Calculated properties

Pt2AuIn in P4/mmm; HISS; elastic stiffness constant C13 167.0 GPa; elastic stiffness constant C33 270.8 GPa; elastic stiffness constant C44 92.26 GPa; νH 0.335; longitudinal acoustic velocity (polycrystalline average) 4.075 km/s; aggregate shear-wave velocity VS 2.028 km/s
Na2Li2SrP2 in R-3m, #166; WC (remark: without LO-TO splitting); maximum zone-center phonon frequency (no LO-TO splitting) 402 1/cm
BaSr3Cl4I4 in I4mm, #107, constrained to the BaSr3Cl4Br4 lattice; HSE06; computed minimum direct band gap 3.561 eV
wurtzite BeO in P63mc, #186, -2% isotropic strain within the (10-10) plane; MS-B86bl; V/N 6.8 Å³/atom [observed: unstrained BeO (P63mc): volume = 6.90 Å³/atom (diffraction)]
Nb4Ru3Al in P4/mmm, #123; PBEsol; wavenumber of the lowest-lying optical phonon at the Brillouin zone centre (negative if imaginary) 46.49 1/cm
P in P2/m, #10, under uniaxial strain of +1% in the [010] direction, other dimensions fixed; LDA (VWN); DOS near EF (about ±0.2 eV) 0.036 states/eV per atom
HfZr2MoN4 in P-6m2, #187; r2SCAN; phonon-limited basal-plane resistivity at 300 K 134.1 μΩ cm; phonon-induced electrical resistivity in the c direction at 300 K 115.4 μΩ cm; e-ph coupling constant 1.016; 300 K electron mean free path 2.412 nm
1T-HfS2 in P-3m1, #164, +1.5% isotropic strain within the (0001) plane; r2SCAN+D3(BJ); wavenumber of the lowest-lying optical phonon at the Brillouin zone centre (negative if imaginary) 154.8 1/cm